DFT results

| Formula | Space group | System | Method | Volume [Å³ per atom] | experimental value |
|---|---|---|---|---|---|
| La2FeAlO6 | P4/mmm | 6 GPa | PET-OMat-S (machine-learned potential) | 10.9 | - |
| Ir3Co7 | P3m1 | - | DFT (PBEsol) | 11.8 | - |
| Sr2CuTl2O6 | Cmce | -2.4% uniaxial strain along [010] | MACE-MPA-0 (machine-learned potential) | 15.0 | - |
| YCrGe3 | P63/mmc | - | DFT (PBEsol) | 17.4 | - |
| ordered LiTa0.5Nb0.5O3 | R3 | 5 GPa | DFT (PBE) | 10.9 | - |
| TaSiCSn | Pmm2 | -1.6% (001) biaxial strain | PET-OMat-S (machine-learned potential) | 16.7 | - |
| AlBNP | P-6m2 | -0.75% biaxial strain in the (0001) plane | PET-OMat-S+D3(BJ) (machine-learned potential) | 14.0 | - |
| Bi4Sb2Te9 | C2/m | -4.5% uniaxial strain along [010] | PBE+D3(BJ) | 32.4 | - |
| barium indium niobate | P4/mmm | - | r2SCAN meta-GGA | 14.5 | - |
| c-zirconia | - | 12 GPa | DFT-LDA | 10.2 | ZrO2 (Fm-3m) at ambient pressure: volume 10.99 Å³/atom (diffraction) |
| ordered FeTa2S2.5Se2.5 | Cm | collinear AFM, moments changing sign from one (001) plane to the next | PBE+D3(BJ) | 19.9 | - |
| stannite Cu2CdSiTe4 | - | - | PET-OMAD-S (machine-learned potential) | 27.5 | - |